AlBe4Cr (space group P3m1) was studied in DFT (PBEsol), where its average volume per atom equals 9 Å³ per atom.

manganese silicon phosphide (space group I-42d) was studied in r2SCAN meta-GGA, where its density equals 3.08 g/cc, its E_compound − E_competing phases equals -21 meV per atom and its atomisation energy per atom equals 4.06 eV/atom.

BaNi2Si2 (space group Cmcm) was studied in r2SCAN+rVV10, where its density equals 5.31 g/cc, its E_compound − E_competing phases equals -29 meV per atom, its atomisation energy per atom equals 4.93 eV/atom and its electronic density of states at the Fermi level N(EF) equals 0.31 per eV per atom.

Within r2SCAN meta-GGA, GeSSeSn (space group R3m) is found to have a formation energy per atom of -0.3 eV/atom.

Within r2SCAN+rVV10, CaFe4P4 (space group P4/mmm) is found to have a density of 4.64 g/cc, an E_compound − E_competing phases of 151 meV per atom, an atomisation energy per atom of 4.49 eV/atom and an electronic density of states at the Fermi level N(EF) of 0.41 per eV per atom.

Within r2SCAN+rVV10, Cl4MnRb4Se (space group P3m1) is found to have a formation energy per atom of -2.0 eV/atom.

cobalt phosphoselenide (space group P213) was studied in r2SCAN+rVV10, where its formation energy per atom equals -0.5 eV/atom.

Be3C3MgSi (space group P21/m) was studied in r2SCAN meta-GGA, where its formation energy per atom equals -0.2 eV/atom.

In the lab, Fe2VO4 (cubic inverse spinel, Fd-3m) shows a saturation moment per atom of 0.1043 μB (powder, 77 K, magnetometry). vanadium ferrite (space group R3m) was studied in r2SCAN meta-GGA, where its largest atom-resolved magnetic moment equals 3.58 Bohr magnetons, its saturation magnetization equals 0.32 T, its absolute value of the spin polarization at EF equals 100 % and its energy change from FM to the most stable non-FM ordering equals -192 meV per magnetic atom.

Within HSE06 hybrid DFT, AlCsSTe (space group Immm) is found to have a calculated bandgap energy of 3.0 eV.

Within HSE06 hybrid DFT, yttrium pyrosilicate (space group P21/m) is found to have a calculated bandgap energy of 7.1 eV.

SrMn5O6 (space group P31m) was studied in PBE+U, where its average volume per atom equals 15 Å³ per atom.

CaPt3S4 (space group Pm-3n) was studied in HSE06 hybrid DFT, where its calculated bandgap energy equals 0.4 eV.

Within DD-r2SCANH with spin-orbit coupling, LuYN2 (space group R-3m) is found to have a DD-r2SCANH minimum direct gap minus fundamental gap of 0.51 eV.

BaBiIO2 (space group Cmcm) (gap: HSE06, wavelength: 589, thickness: 500) was studied in r2SCAN+rVV10, where its calculated EP at the smallest direct gap equals 0.02 eV.

Au2Gd2Lu (space group P4/mbm) was studied in r2SCAN meta-GGA, where its density equals 11.57 g/cc, its E_compound − E_competing phases equals 32 meV per atom, its atomisation energy per atom equals 4.56 eV/atom and its electronic density of states at the Fermi level N(EF) equals 0.79 per eV per atom.